Computed values

r2SCAN-D4//ωB97X-D3(BJ) run on dissociative ionization of gas-phase AlHCl by electron impact to give AlCl⁺ + H + 2e⁻ (remark: not checked against measurements) finished: thermodynamic threshold energy at 0 K = 10.72 eV
PBEsol run on layered hexagonal (held flat) GaN with Y on 16.7% of the cation sites, clamped to the wurtzite phase's (0001) plane at -1% biaxial strain, one quasi-random Ga40Y8N48 cell (remark: not checked against measurements) finished: total energy relative to the wurtzite-structure film = 463.5 meV per formula unit
PBEsol run on interfacial Sn at coincident Mo(001)/TiN(001), one solute atom per 0.79 nm², matched at 8:9 surface cells, rotated by 45°, TiN strained by -0.7% and -0.7% (remark: the same calculation in r2SCAN missed its lab check; an idealized interface, with no sites tried inside the TiN) finished: Rice-Wang change in work of separation per solute atom, solute on the Mo fracture surface (negative if embrittling) = -1.62 eV
HISS run on α-quartz SiO2, Pt_i, net spin 0 μB at charge 0 and 1 μB at charge -1 (remark: one charge is never the lowest (negative U); this method missed its lab check) finished: charge-state transition level (0/-1) referenced to the VBM = 7.28 eV, charge-state transition level (0/-1) under the CBM = 1.70 eV
r2SCAN + T-matrix and Boltzmann transport run on ZnInGaO4 [R3m], Be_Zn, ordered model, neutral, averaged over directions (remark: this method missed its lab check; the real, disordered material conducts heat much less well) finished: κph (T = 300 K, n_def = 1 × 10¹⁷ cm⁻³) = 24.8 W/(m·K), kL (300 K, defect conc. 1e18 cm⁻³) = 24.7 W/(m·K), lattice heat conductivity for 1 × 10¹⁹ defects per cubic centimeter at 300 K = 24.4 W/(m·K), lattice heat conductivity for 1 × 10²⁰ defects per cubic centimetre at 300 K = 22.3 W/(m·K), phonon thermal conductivity at 300 K and a defect density of 1 × 10²¹ cm⁻³ = 15.1 W/(m·K)
HSE06 run on beta-Si3N4 [P6_3/m], Mg_Si, charge -1, spin 1/2, about Cs symmetry, nucleus: N with 2 Si at 1.74 Å and 1 Mg at 2.01 Å, with the most spin finished: ¹⁴N HFC principal value Aii (lowest in magnitude) = -12.2 MHz, ¹⁴N HFC principal value Aii (second largest in magnitude) = -12.4 MHz, ¹⁴N hyperfine A-tensor eigenvalue with the largest absolute value = 95.4 MHz, core spin-polarisation contribution to the ¹⁴N Fermi contact term = -35.3 MHz
r2SCAN+rVV10 run on Ag_6 cluster on α-Al2O3(0001) hydroxylated with 15.3 bridging OH per nm², lowest flat-lying form (remark: the flat form isn't level) finished: shortest Ag-Ag internuclear distance in the cluster = 2.67 angstrom, nearest-neighbour distance to surface O = 2.32 angstrom, Q_Bader of the cluster = 0.05 e, net spin magnetisation of the cluster by Hirshfeld partitioning = 0.0 Bohr magnetons, E_adh, frozen free-cluster reference (positive = bound) = 2.10 eV
transition-state theory on PBEsol run on one adsorbed F atom on the bare (10-10) surface of GaN (remark: the same calculation in r2SCAN+rVV10 missed its lab check on barriers; the prefactor is assumed, and may be tenfold off) finished: Γ_hop per path in the easiest direction at 25 °C = 1.5e+06 s⁻¹, Γ_hop per path in the easiest direction at 100 °C = 3.9e+07 s⁻¹, Γ_hop per path in the easiest direction at 250 °C = 1.8e+09 s⁻¹, Γ_hop per path in the easiest direction at 400 °C = 1.6e+10 s⁻¹
r2SCAN+rVV10//rev-vdW-DF2 run on atomic I adsorbed on Ru(0001) precovered with 5.9 I per nm², 1.02 nm² cell (remark: the same calculation in rev-vdW-DF2 missed its lab check on clean surfaces) finished: energy of adsorption (negative = exothermic) = -2.74 eV, shift in adsorption energy vs. the clean surface (positive if weaker) = 1.16 eV
PBEsol run on TiO2/SnO2 superlattice (anatase structure, (001) orientation), 3 and 1 cation planes in turn, stress-free (remark: not checked against measurements) finished: energy relative to 0.75 anatase TiO2 + 0.25 rutile SnO2 = 117.4 meV per formula unit
r2SCAN + Boltzmann transport with a constant mean free path run on ReCoB [Pnma], r2SCAN structure, axes b < a < c (remark: not checked against measurements) finished: three-axis-averaged transverse orbital Δρ/ρ(0) at Bℓ = 100 T nm (ℓ the mean free path) = 1.6 %, three-axis-averaged transverse orbital Δρ/ρ(0) at Bℓ = 1000 T nm (ℓ the mean free path) = 45 %, orbital Δρ/ρ (B ∥ I, three-axis average, Bℓ = 100 T nm) = 0.67 %, orbital Δρ/ρ (B ∥ I, three-axis average, Bℓ = 1000 T nm) = 11 %
r2SCAN+rVV10 run on scandium-doped Hf0.5Zr0.5O2, monoclinic P21/c polymorph, 12.5% cation-site substitution, 3.12% of O sites vacant as compensation, clamped to the polar phase's (001) plane at 0% biaxial strain, in its own lowest orientation, one quasi-random Hf14Zr14Sc4O62 cell finished: mean Bader net atomic charge on scandium = 2.11 e, mean Bader net atomic charge on hafnium = 2.71 e, mean Bader net atomic charge on zirconium = 2.67 e, mean Bader net atomic charge on oxygen = -1.35 e
transition-state theory on optB88-vdW//r2SCAN+rVV10 run on bare Cu(111), (cyclopentadienyl)tris(dimethylamido)hafnium adsorbed on a full inhibitor layer of methanethiol (bound by MeSH → CH3S* + ½ H2; 6.1 per nm²), 1.48 nm² cell, gas at 10 Pa (remark: not checked against measurements; with estimated vibrations) finished: log₁₀ of the equilibrium fractional surface coverage of the undissociated molecule at 250 °C, reactions excluded = -7.2
scalar-relativistic MP2 run on Te–Pb pair (neutral atoms, isolated), lowest electronic state found, relative to the separate atoms (remark: not checked against measurements; lacks spin-orbit coupling, which matters here) finished: interaction potential at an internuclear distance of 2 Å = 1.543 eV, interaction potential at an internuclear distance of 2.2 Å = -2.217 eV, interaction potential at an internuclear distance of 2.4 Å = -3.683 eV
ωB97X-D3(BJ) run on gaseous GeMe(OH)3, name: trihydroxy(methyl)germane finished: zero-point energy = 2.131 eV
HSE06 run on Si2N2O [Cmc21], vacancy of O next to a vacancy of O, charge -1, spin 1/2, about Cs symmetry, nucleus: Si with 1 O at 1.64 Å and 3 N at 1.72 to 1.74 Å, 3.07 Å from the atom with the most spin, mean of 2 alike (remark: the isotropic part lacks core polarization) finished: ²⁹Si Fermi contact term = -15.5 MHz, anisotropic part b of the silicon-29 hyperfine interaction (where A∥ = a + 2b) = -0.66 MHz
r2SCAN+rVV10//rev-vdW-DF2 run on CrB-type HfAl finished: ΔHf = -0.46 eV atom⁻¹; vs lab value: formation enthalpy = -0.4135 eV/atom (direct synthesis calorimetry)
LAK on r2SCAN geometries run on a-InGaO (In:Ga = 1:1), Ga atom (neighbours O at 1.83, 1.84 and 1.88 Å; H at 1.58 Å; nearest metal Ga at 2.97 Å; 1.58 Å from the defect) at an O vacancy holding one H (charge 0; as H on metal; the missing O was bonded to 2 In and 1 Ga; nearest metals Ga at 1.8 Å, In at 2.3 Å, In at 2.6 Å, In at 3.7 Å and In at 3.7 Å) (remark: a learned potential made the glass; it may ionize in a larger cell; this form is never the stable one in HSE06) finished: s-like net spin within the atom's PAW radius = 0.011 electrons, p-projected spin density integrated over the atomic PAW sphere = 0.013 electrons, d contribution to the atomic spin moment inside the PAW sphere = 0.001 electrons
scalar-relativistic r2SCAN run on Zr–Ag pair (neutral atoms, isolated), lowest electronic state found, relative to the separate atoms (remark: not checked against measurements; r2SCAN's free Zr atom has a configuration that isn't the lowest in CCSD(T)) finished: interaction potential at an internuclear distance of 1.1 Å = 127.0 eV, interaction potential at an internuclear distance of 1.2 Å = 81.36 eV, interaction potential at an internuclear distance of 1.3 Å = 52.66 eV, interaction potential at an internuclear distance of 1.4 Å = 34.10 eV, interaction potential at an internuclear distance of 1.5 Å = 22.06 eV, interaction potential at an internuclear distance of 1.6 Å = 14.15 eV
r2SCAN+rVV10 run on InSb, O_Sb (remark: this charge state isn't settled) finished: Bader charge on O for defect charge state q = +1 = -1.24 e
a collision-limit estimate on PBE0-D3(BJ) run on gas-phase reaction Pt(PF3)2 → Pt(PF3) + PF3 (remark: not checked against measurements) finished: maximum possible log10 k∞ at 200 °C, k∞ in s⁻¹ = -2.9, maximum possible log10 k∞ at 300 °C, k∞ in s⁻¹ = 0.7, maximum possible log10 k∞ at 400 °C, k∞ in s⁻¹ = 3.2
BEEF-vdW + harmonic transition-state theory on rescaled rev-vdW-DF2 geometries and vibrations run on outdiffusion of carbon at the NiSi2(111) surface with Si termination, 2.0 C atoms/nm², from its most stable site up to 2.58 Å deep to that on the surface (remark: not checked against measurements) finished: lg(k/s⁻¹) at 200 °C = 9.3, lg(k/s⁻¹) at 300 °C = 9.9, lg(k/s⁻¹) at 400 °C = 10.4
ωB97M-V/SMD//B3LYP-D4 run on first transition state in the aqueous cleavage of the Si-C bond of Si(OH)3-CH2SiH3 (a cluster model of SiC or SiCO) by acid hydrolysis with H3O⁺, 1 further explicit water, etchant at 1 mol/L, dissociative path; at this point: H transfer finished: Wiberg bond index of the Si–C bond to the leaving group = 0.56, IAO-derived charge of the silicon center = 1.92 e, IAO charge q(C) of the leaving atom = -1.15 e
r2SCAN+rVV10 run on AlN(10-10) with 1 ML NH2 atop surface Al and 1 ML H atop surface N (one per site), band of the rock of CH3 bonded to N (mixed with the rock of CH3 bonded to C; the highest in wavenumber of 3 such; 3 modes per cell) at the reacting site after the step N-H* + Hf(NEtMe)4 → N-Hf(NEtMe)3* + HNEtMe, 0.9 nm² cell (remark: noisy force constants; the product may have lower forms) finished: contribution of the assigned motion to the band = 36 %
r2SCAN run on Os [P6_3/mmc], freestanding (11-20) thin film (t = 1.78 nm), 13 atomic layers (remark: this method missed its lab check on elements' work functions; the relaxation wasn't fully converged; magnetic here, unlike the bulk, perhaps spuriously) finished: workfunction ϕ = 4.71 eV
optB88-vdW//rev-vdW-DF2 run on adlayer of atomic Si on Si-terminated IrSi(011) (axes b < a < c), 1.57 nm² cell (remark: not checked against measurements; lies above a mixture of thinner and denser layers in rev-vdW-DF2) finished: mean reaction energy per adsorbate for forming the adlayer from SiH4(g) and H2(g), at 5.1 nm⁻² = -0.43 eV
ωB97X-D3(BJ) run on transition state of the gas-phase protolysis Rh(acac)3 + HI → Rh(acac)2I + Hacac, singlet path; Hacac: acetylacetone (enol), acac: acetylacetonate finished: d(Rh–O) of the breaking bond = 2.08 angstrom, MBO of the breaking Rh–O bond = 0.53, d(H–I) of the breaking bond = 2.22 angstrom, MBO of the breaking H–I bond = 0.25, bond-forming Rh···I distance = 3.46 angstrom, Rh–I Mayer bond order (forming bond) = 0.29
scalar-relativistic CCSD(T) run on Cr–Rh pair (neutral atoms, isolated), lowest electronic state found, relative to the separate atoms (remark: not checked against measurements) finished: interaction potential at an internuclear distance of 0.7 Å = 537.9 eV, interaction potential at an internuclear distance of 0.8 Å = 302.8 eV, interaction potential at an internuclear distance of 0.9 Å = 176.9 eV, interaction potential at an internuclear distance of 1 Å = 105.2 eV, interaction potential at an internuclear distance of 1.1 Å = 62.26 eV, interaction potential at an internuclear distance of 1.2 Å = 35.91 eV
B2GP-PLYP-D3(BJ)//ωB97X-D3(BJ) run on gas-phase dissociative ionization e⁻ + CF3CHFCF3 → i-C3F7 + H⁺ + 2 e⁻, parent molecule: 1,1,1,2,3,3,3-heptafluoropropane (remark: this method's mean absolute error is over its lab check's limit) finished: thermodynamic threshold energy at 0 K = 17.84 eV
r2SCAN+rVV10//rev-vdW-DF2 run on reaction Mo(CH3C(CH2)(CH3)N)((CH3)3CN)(N(CH3)2)2* → Mo((CH3)3CN)(N(CH3)2)2* + CH3C(CH2)(CH3)N* on Mo(111) (remark: the same calculation in rev-vdW-DF2 missed its lab check; further bonds break past the saddle) finished: barrier height from the adsorbed reactant to the transition state = 0.28 eV
rev-vdW-DF2 run on F-precovered Ir(111) (13.6 F per nm²) with adsorbed SiH3SiH2, 1.03 nm² cell finished: net QTAIM charge on the adsorbate = 1.04 e, ΔΦ (after minus before adsorption) = -1.25 eV, ω_max of the adsorbate (harmonic) = 2215 cm⁻¹
r2SCAN+SOC + Boltzmann transport with a constant mean free path run on LiLaGe2 [Pnma], r2SCAN structure, axes b < a < c (remark: the same calculation in r2SCAN missed its lab check; so anisotropic that a polycrystal's value can lie far from the mean) finished: initial slope dρ_H/dB of the ordinary Hall resistivity for B ∥ a at 295 K (negative if electron-like) = 0.944 ×10⁻¹⁰ m³/C, ordinary Hall effect (OHE) coefficient in a weak b-axis magnetic field at 295 K (negative for electrons) = -9.49 ×10⁻¹⁰ m³/C, 295 K low-field ordinary Hall coefficient (B along c, electrons negative, holes positive) = 1.49 ×10⁻¹⁰ m³/C, ordinary Hall coefficient R0 in the weak-field limit at 295 K, averaged over directions (negative for electron-like carriers) = -2.35 ×10⁻¹⁰ m³/C